Calculated properties

We ran rev-vdW-DF2 on zinc-blende HgSe (remark: without LO-TO splitting) and found that its maximum zone-center phonon frequency (no LO-TO splitting) is 115 cm^-1. Measurements on it find a highest zone-centre phonon of 133 cm⁻¹ (90 K, Raman scattering).